## HgZnS2 [P3m1, no. 156], -2% uniaxial strain along [11-20]
PET-OMat-S+D3(BJ) (machine-learned potential) results
energy relative to the unstrained structure: 1.486 meV per atom
tension-positive uniaxial stress: -1.083 GPa

## In2Ga5AlN8 [P3m1], +1.6% biaxial strain in the (0001) plane
GFN1-xTB (tight binding) results
energy relative to the unstrained structure: 3.917 meV per atom
average in-plane stress (tensile positive): 2.753 GPa

## HfTi3Si4 [Pmmm, no. 47], +0.5% biaxial strain in the (001) plane
PET-MAD-S 1.6 (machine-learned potential) results
cell volume per atom: 15.3 A^3/atom

## RhCu [Pmma]
GGA-PBE results
remark: without LO-TO splitting
maximum zone-center phonon frequency (no LO-TO splitting): 241 1/cm

## ScVAs2 [R-3m, no. 166], +0.8% biaxial strain in the (0001) plane
PET-OMat-S (machine-learned potential) results
cell volume per atom: 18.3 A^3/atom

## GeSi2O6 [C222, no. 21], -0.5% uniaxial strain along [001]
GGA-PBE results
cell volume per atom: 14.9 A^3/atom

## AlAu [R-3m, no. 166]
SevenNet-0 (machine-learned potential) results
softest optical mode frequency at q = 0 (negative if unstable): 146.3 1/cm

## Co2PdPt [P2_1/m, no. 11]
r²SCAN results
DOS within ~0.2 eV of EF: 0.898 states/eV per atom
spin polarization near the Fermi level: -70.02 %
largest atomic spin magnetic moment: 2.068 μ_B

## C40 CrSi2 [P6222], at 1.5 GPa
GGA-PBEsol results
cell volume per atom: 11.5 A^3/atom
experiment: CrSi2 (P6422) at ambient pressure: volume 12.02 Å³/atom (diffraction)

## Sr2TiRuO6 [P4/mmm], +2.4% biaxial strain in the (001) plane
GGA-PBEsol results
remark: doubtful
magnetic moment: 0.03 μB per atom

## WMoRuCo [Pmmm, no. 47]
GGA-PBE results
enthalpy of formation: 0.05 eV per atom

## α-LiAlO2, +1.5% biaxial strain in the (0001) plane
MACE-MPA-0 (machine-learned potential) results
cell volume per atom: 8.5 A^3/atom
experiment: unstrained LiAlO2 (P41212): volume 10.52 Å³/atom (diffraction)

## alpha-WSnO4, +1.2% biaxial strain in the (010) plane
r²SCAN results
cell volume per atom: 14.0 A^3/atom
experiment: unstrained WSnO4 (Pnna): volume 13.65 Å³/atom (diffraction)

## Mg4SeTe3 [P3m1, no. 156]
LDA results
remark: without LO-TO splitting
maximum zone-center phonon frequency (no LO-TO splitting): 309 1/cm

## CaZnO2 [P-4m2, no. 115]
SevenNet-l3i5 (machine-learned potential) results
remark: without LO-TO splitting
maximum zone-center phonon frequency (no LO-TO splitting): 516 1/cm

## Pr2Fe2Co3Cu2 [R-3m, no. 166]
GGA-PBE results
enthalpy of formation: 0.01 eV per atom

## AlB3N4 [Pm, no. 6], +5.4% shear strain between [100] and [010]
GFN1-xTB (tight binding) results
CBM effective mass: 0.59 m0

## α-quartz SiO2 [P3221], -2% biaxial strain in the (0001) plane
non-SCC DFTB (tight binding) results
remark: without LO-TO splitting
maximum zone-center phonon frequency (no LO-TO splitting): 1170 1/cm
experiment: unstrained SiO2 (P3221): highest zone-centre phonon 1157 cm⁻¹ (1.5 K, infrared reflectivity fit)

## Zn7HgSe6Te2 [Amm2, no. 38]
PET-OMAD-S (machine-learned potential) results
softest optical mode frequency at q = 0 (negative if unstable): 25.40 1/cm

## ScGaN2 [R-3m], -0.5% biaxial strain in the (0001) plane
LDA results
cell volume per atom: 10.0 A^3/atom

## GaAlSb2 [P3m1, no. 156], -4.5% biaxial strain in the (11-20) plane
LDA results
calculated energy gap: 0.00 eV

## CsO [Immm], +3% uniaxial strain along [001], other dimensions held
HSE06@PBE results
calculated minimum direct band gap: 3.442 eV

## Eu3In2O5F2 [I4/mmm], on the lattice of Ba3In2O5F2
LDA+U results
magnetic moment: 1.74 μB per atom

## Sn4S5Se3, freestanding sheet
HSE06@PBE results
calculated energy gap: 1.68 eV